At the PET-OMat-S (machine-learned potential) level, MoCoAl5 (space group P4/mmm) shows an elastic constant C44 of 81.32 GPa, a νH of 0.286, a longitudinal sound velocity vl (polycrystalline) of 6.976 km s⁻¹, a polycrystalline transverse sound velocity of 3.819 km s⁻¹ and a Debye temperature from elastic wave velocities of 513.5 K.

At the r2SCAN meta-GGA level, V2S3 (space group R-3c) (remark: without LO-TO splitting) shows a highest optical phonon frequency at Γ of 428 cm^-1.

According to DFT (PBEsol), Mn2CoZn (space group P4mm) (under biaxial strain of +1.5% in the (100) plane) (remark: doubtful) has a theoretical electronic band gap of 0.00 eV.

At the SCAN+rVV10 level, Sc3ZnAl2 (space group P4/mmm) shows a formation energy of -0.48 eV per atom.

According to DFT (PBEsol), Zr2W3N5 (space group P-6m2) has an electrical resistivity at 300 K of 53.1 μΩ-cm.

At the MACE-MPA-0 (machine-learned potential) level, LiRh2NiC (space group P4/mmm) shows an elastic constant C44 of 45.58 GPa, a νH of 0.312, a longitudinal sound velocity vl (polycrystalline) of 5.563 km s⁻¹, a polycrystalline transverse sound velocity of 2.906 km s⁻¹ and a Debye temperature from elastic wave velocities of 421.6 K.

At the rev-vdW-DF2 level, ditantalum pentoxide (Ta2O5) (space group Cmmm) (+1.8% [100]/[010] shear strain) shows a theoretical electronic band gap of 2.22 eV. As measured, Ta2O5 (phase not stated) has a band gap of 4.0 eV (n-type).

According to SG4, YOs2P2 (space group I4/mmm) has a volume per atom of 15.5 A^3/atom.

At the DFT (PBEsol) level, Y4CuIr3 (space group Im-3m) shows a volume per atom of 19.5 A^3/atom.

According to DFT (PBEsol), Mg2Cd2SeTe3 (space group Amm2) has a volume per atom of 32.0 A^3/atom.

At the HSE06 hybrid DFT level, SrIn2Ag3 (space group P6/mmm) (remark: doubtful: it includes the strain energy of another functional's geometry) shows a formation energy of -0.24 eV per atom.

According to DFT (PBEsol), ScInW2O8 (space group P-3m1) has a Hill-averaged shear modulus GH of 17.79 GPa, a VRH Young's modulus of 46.34 GPa, an elastic constant C11 of 91.50 GPa, an elastic constant C12 of 44.80 GPa and an elastic constant C13 of 20.33 GPa.

According to TASK, Au2In2SeS3 (space group Cm) has a harmonic average of the effective mass of holes over crystal directions of 0.784 m_e.

At the SevenNet-l3i5 (machine-learned potential) level, Ta4Rh (space group I4/m) (remark: doubtful: it relaxed to a cell whose proportions differ from the given one's by over 8%) shows a lowest optical phonon frequency at Γ (imaginary shown as negative) of 77.90 cm^-1.

At the DFT (PBEsol) level, WRuSi2 (space group P-6m2) shows an electronic density of states near the Fermi level (within about 0.2 eV) of 0.475 states/eV per atom, a mean Fermi velocity ⟨vF⟩ of 3.929 10⁵ m/s, a Hill-averaged shear modulus GH of 74.79 GPa, a VRH Young's modulus of 202.1 GPa, an elastic constant C11 of 249.9 GPa and an elastic constant C12 of 192.2 GPa.

According to PBEsol+U, Mg2Zn3O5 (space group Imm2) has an electron effective mass of 0.27 m_e.

According to DFT (PBEsol), InGa4AlSb6 (space group P3m1) (-3% uniaxial strain along [11-20]) (remark: without LO-TO splitting) has a highest optical phonon frequency at Γ of 321 cm^-1.

According to ωB97X, Cs2WO2F4 (space group C2/m) has a theoretical electronic band gap of 9.46 eV.

According to r2SCAN meta-GGA, LaPtAsO6 (space group P312) (remark: doubtful) has an electron effective mass of 1.85 m_e.

At the RS-DDH level, BaSr2Pb3S6 (space group C2/m) (in the BaCa2Pb3S6 lattice) shows a theoretical electronic band gap of 2.57 eV.

At the DFT-LDA level, HgZn7S6Se2 (space group P3m1) (remark: doubtful: it includes the strain energy of another functional's geometry) shows a formation energy of -0.74 eV per atom.

According to DFT (PBEsol), InAlN2 (space group Pmc21) (-2.4% biaxial strain in the (010) plane) has a volume per atom of 12.4 A^3/atom.

At the DFT (PBEsol) level, NaLiCuPS4 (space group I-4) (+0.8% biaxial strain in the (001) plane) shows a volume per atom of 19.2 A^3/atom.

At the r2SCAN meta-GGA level, CuSc2ZrO (space group P4/mmm) shows a lowest optical phonon frequency at Γ (imaginary shown as negative) of 102.5 cm^-1.

According to DFT (PBEsol), EuSb2O4I (space group P4/mmm) has an a-axis lattice constant of 3.832 angstrom, a length of lattice vector c of 9.361 angstrom, a density of 7.085 g/cm^3 and a ⟨dNN⟩ of 2.361 angstrom.

According to r2SCAN meta-GGA, yttrium indate (YInO3) (space group Pnma) (under biaxial strain of -1.5% in the (001) plane) (remark: without LO-TO splitting) has a highest optical phonon frequency at Γ of 642 cm^-1. As measured, unstrained YInO3 (P63cm) has a highest zone-centre phonon of 611 cm⁻¹ (powder, 295 K, Raman).

At the DFT (PBEsol) level, SrIrGe3 (space group Fmm2) shows a volume per atom of 19.9 A^3/atom.

At the r2SCAN meta-GGA level, Y2La4Pd3Pt3 (space group I4/mmm) shows a density of 9.703 g/cm^3, a ⟨dNN⟩ of 3.081 angstrom, an a-axis lattice constant of 5.088 angstrom, a length of lattice vector c of 21.65 angstrom and an average Y-site bond length (14 nearest neighbors) of 3.258 angstrom.

At the DFT (PBEsol) level, BeHgZn2S4 (space group R3m) (-1.5% uniaxial strain along [1-100]) shows a theoretical lowest direct bandgap of 0.946 eV.

At the r2SCAN meta-GGA level, CaFe2SiP (space group I4mm) shows an a-axis lattice constant of 3.870 angstrom, a length of lattice vector c of 9.723 angstrom, a density of 4.809 g/cm^3 and a ⟨dNN⟩ of 2.372 angstrom.

At the HSE06 hybrid DFT level, WMnAl (space group I4mm) (in the CrMnAl lattice) shows a theoretical electronic band gap of 0.00 eV.

At the DFT (PBEsol) level, Al5As3Se3 (space group Pmm2) shows an electron effective mass of 0.30 m_e.